{"compound": "NiSnF6", "space_group": "R-3", "system": "-2% uniaxial strain along [0001]", "method": "r2SCAN-L", "maximum local spin moment [Bohr magnetons]": 1.741, "E_strained − E_unstrained [meV atom⁻¹]": -0.013, "longitudinal stress in uniaxial tension (+) or compression (−) [GPa]": -1.203}
{"compound": "FeTaO4", "space_group": "F222", "method": "rev-vdW-DF2", "maximum local spin moment [Bohr magnetons]": 3.687, "experiment": "FeTaO4 (P42/mnm): ordered moment = 2.96 μB (for Fe, 77 K)"}
{"compound": "La2FeCoO6", "space_group": "R-3", "method": "r2SCAN+rVV10", "maximum local spin moment [Bohr magnetons]": 3.871}
{"compound": "Na1 O2 Tb1", "space_group": "I4_1/amd", "system": "+1% biaxial strain in the (001) plane, other dimensions held", "method": "PBEsol+SOC", "maximum local spin moment [Bohr magnetons]": 5.738, "max. abs. orbital moment on a single atom [Bohr magnetons]": 1.324}
{"compound": "Co3 Nb2 O8", "space_group": "P-1", "method": "HSE12s", "maximum local spin moment [Bohr magnetons]": 2.744}
{"compound": "La1 Ni1 O4", "space_group": "P-1", "system": "-2% uniaxial strain along [001]", "method": "HISS", "maximum local spin moment [Bohr magnetons]": 0.892}
{"compound": "Co1 Rh5", "space_group": "P4/mmm", "system": "at 1.5 GPa", "method": "r2SCAN", "remark": "doubtful: a reported test of magnetic order or of stability may not show what is said of it", "maximum local spin moment [Bohr magnetons]": 2.184}
{"compound": "Cl3 Cr1", "space_group": "R-3c", "system": "on the lattice of MoCl3", "method": "PBEsol", "maximum local spin moment [Bohr magnetons]": 2.676, "experiment": "unstrained Cl3 Cr1 (R-3): ordered moment = 2.86 μB (single crystal, for Cr, 5.5 K, single-crystal neutron diffraction)"}
{"compound": "Ag2 Fe1 S4 V1", "space_group": "Amm2", "system": "on the lattice of Ag2FeSnS4", "method": "HSE06", "maximum local spin moment [Bohr magnetons]": 3.603}
{"compound": "F6 Mo1 V1", "space_group": "R-3", "system": "+2.25% uniaxial strain along [11-20]", "method": "AM05", "maximum local spin moment [Bohr magnetons]": 2.471}
{"compound": "Fe1 Li1 O6 Sn2", "space_group": "R3", "method": "mBJ", "remark": "not the ground state", "maximum local spin moment [Bohr magnetons]": 4.172}
{"compound": "Ag1 Ni2 S4 V1", "space_group": "P-42m", "system": "+2.4% uniaxial strain along [110]", "method": "HSE06", "maximum local spin moment [Bohr magnetons]": 0.966, "E_strained − E_unstrained [meV atom⁻¹]": 1.504, "longitudinal stress in uniaxial tension (+) or compression (−) [GPa]": 0.916}
{"compound": "Ca2 Mn1 O6 Te1", "space_group": "Fm-3m", "method": "rVV10+SOC", "remark": "not the ground state", "maximum local spin moment [Bohr magnetons]": 4.343, "max. abs. orbital moment on a single atom [Bohr magnetons]": 0.002}
{"compound": "Mo1 S4 Te1", "space_group": "P2/m", "system": "+2% biaxial strain in the (100) plane", "method": "HSE06", "maximum local spin moment [Bohr magnetons]": 1.901}
{"compound": "Fe2 Ga1 Nb1", "space_group": "Fm-3m", "system": "on the lattice of VFe2Ga", "method": "LDA", "maximum local spin moment [Bohr magnetons]": 0.000}
{"compound": "Sr3Mn2O8", "space_group": "R-3m", "method": "PBEsol+U", "maximum local spin moment [Bohr magnetons]": 1.847}